MgNiSi (I4/mmm), aluminum on the silicon site (Al_Si), 1 out of 10
functional: r²SCAN
lattice constant a: 3.905 Å
lattice constant c: 11.87 Å
mean distance from the doped site to its 10 nearest neighbours: 2.644 Å
change in volume per atom: 0.871 %

Ir6CoNi (C2/m)
functional: r²SCAN
lattice constant a: 8.433 Å
lattice constant b: 3.778 Å
lattice constant c: 7.564 Å

Ru2Co3Ni5 (P3m1), Ir substituting for Co (site 2 of 3), 16.7% Ir
functional: GGA-PBEsol
lattice constant a: 2.562 Å
lattice constant c: 20.08 Å
mean distance from the doped site to its 12 nearest neighbours: 2.586 Å
change in volume per atom: 2.184 %

Co5GaAl4 (P4/mmm)
functional: GGA-PBEsol
lattice constant a: 2.828 Å
lattice constant c: 14.11 Å
density: 6.950 g/cm³
mean distance to the nearest neighbour: 2.445 Å
shortest distance between two atoms: 2.443 Å

Ti5Mo (P-1)
functional: r²SCAN
lattice constant a: 2.871 Å
lattice constant b: 5.425 Å
lattice constant c: 6.926 Å

ordered Hg0.5Zn0.5Se0.75Te0.25 (P-4m2), magnesium on the zinc site (Mg_Zn), 1 out of 8
functional: r²SCAN
lattice constant a: 4.260 Å
lattice constant c: 12.13 Å
mean distance from the doped site to its 4 nearest neighbours: 2.584 Å
change in volume per atom: 0.897 %

SrAgCu (I-4m2), palladium on the copper site (Pd_Cu), 1 out of 10
functional: r²SCAN
lattice constant a: 4.341 Å
lattice constant c: 15.77 Å
mean distance from the doped site to its 3 nearest neighbours: 2.611 Å
change in volume per atom: 0.420 %

TlGaO2 (C2/m), silicon on the gallium site (Si_Ga), 1 out of 6
functional: r²SCAN
lattice constant a: 10.36 Å
lattice constant b: 3.315 Å
lattice constant c: 8.524 Å
mean distance from the doped site to its 5 nearest neighbours: 1.748 Å
change in volume per atom: -5.760 %

Ca2W2N5 (C2/m)
functional: r²SCAN
lattice constant a: 12.33 Å
lattice constant b: 3.690 Å
lattice constant c: 5.836 Å
density: 6.574 g/cm³
mean distance to the nearest neighbour: 1.968 Å
β of the conventional cell: 99.96 °

YFeC (P4_2/mmc), manganese on the iron site (Mn_Fe), 1 out of 8
functional: r²SCAN
lattice constant a: 3.694 Å
lattice constant c: 6.936 Å
mean distance from the doped site to its 2 nearest neighbours: 1.891 Å
change in volume per atom: 0.347 %

YMnC2 (P6_3/mmc), chlorine on the carbon site (Cl_C), 1 out of 16
functional: GGA-PBEsol
lattice constant a: 3.377 Å
lattice constant c: 9.616 Å
mean distance from the doped site to its nearest neighbour: 2.302 Å
change in volume per atom: 3.538 %

Ga6P5As (P-4m2), selenium on the phosphorus site (Se_P) (site 3 of 3), 1 out of 20
functional: r²SCAN
lattice constant a: 3.900 Å
lattice constant c: 16.40 Å
mean distance from the doped site to its 4 nearest neighbours: 2.531 Å
change in volume per atom: 0.772 %

LiGaSi2O6 clinopyroxene (C2/c)
functional: HSE
lattice constant a: 9.592 Å
lattice constant b: 8.630 Å
lattice constant c: 5.276 Å
experiment: a = 9.593, b = 8.584, c = 5.284 Å (powder, 295 K, X-ray diffraction, on the paper's own axes)

L12 Ni3Fe (Pm-3m), beryllium on the nickel site (Be_Ni), 1 out of 24
functional: GGA-PBEsol
lattice constant a: 3.482 Å
mean distance from the doped site to its 12 nearest neighbours: 2.442 Å
change in volume per atom: -0.536 %

CoCu (R3m)
functional: GGA-PBEsol
lattice constant a: 2.469 Å
lattice constant c: 49.39 Å

SrZn2In (R3m)
functional: r²SCAN
lattice constant a: 4.409 Å
lattice constant c: 17.89 Å
density: 5.513 g/cm³
mean distance to the nearest neighbour: 2.846 Å
shortest distance between two atoms: 2.545 Å

ScAgSe2 (R3m)
functional: r²SCAN
lattice constant a: 3.925 Å
lattice constant c: 21.40 Å

ilmenite CdSnO3
functional: HSE
lattice constant a: 5.463 Å
lattice constant c: 15.07 Å
experiment: a = 5.453, c = 14.96 Å

ordered Ta0.5Nb0.5N (P3m1)
functional: r²SCAN
lattice constant a: 2.960 Å
lattice constant c: 22.41 Å

Fe3Al2Si3 (P-1), sodium on the iron site (Na_Fe) (8-fold site), 1 out of 18
functional: r²SCAN
remark: doubtful
lattice constant a: 4.589 Å
lattice constant b: 6.321 Å
lattice constant c: 7.481 Å
mean distance from the doped site to its 8 nearest neighbours: 2.585 Å
change in volume per atom: 2.627 %

ordered Cd0.75Zn0.25S (Pm)
functional: r²SCAN
lattice constant a: 7.064 Å
lattice constant b: 4.050 Å
lattice constant c: 13.51 Å

Pb2Sn4S4TeSe (Cm)
functional: r²SCAN
lattice constant a: 6.331 Å
lattice constant b: 18.19 Å
lattice constant c: 12.42 Å
density: 5.684 g/cm³
mean distance to the nearest neighbour: 2.732 Å
β of the conventional cell: 90.09 °

SrCa3Rh (P-1)
functional: r²SCAN
lattice constant a: 6.877 Å
lattice constant b: 7.785 Å
lattice constant c: 7.924 Å
density: 2.865 g/cm³
mean distance to the nearest neighbour: 2.885 Å
shortest distance between two atoms: 2.795 Å

Pb3S2Se (P4/mmm), antimony on the lead site (Sb_Pb) (next to 5 S and 1 Se), 1 out of 12
functional: r²SCAN
lattice constant a: 4.296 Å
lattice constant c: 17.97 Å
mean distance from the doped site to its 6 nearest neighbours: 2.982 Å
change in volume per atom: -0.070 %